First-principles data

CuCoAl2 (Fm-3m); r2SCAN meta-GGA; E_form -0.33 eV atom⁻¹
MgZnO2 (P-4m2); DFT (PBEsol); atomic volume 11.8 Å^3/atom
ZrSe2 (P42/nmc); DFT (PBE); computed E_g^dir 0.535 eV [measured: ZrSe2 (P-3m1): smallest direct gap = 1.61 eV]
WP (tungsten phosphide) (P63mc, No. 186); DFT (PBEsol); atomic volume 15.9 Å^3/atom [measured: WP (Pnma): volume = 14.39 Å³/atom (diffraction)]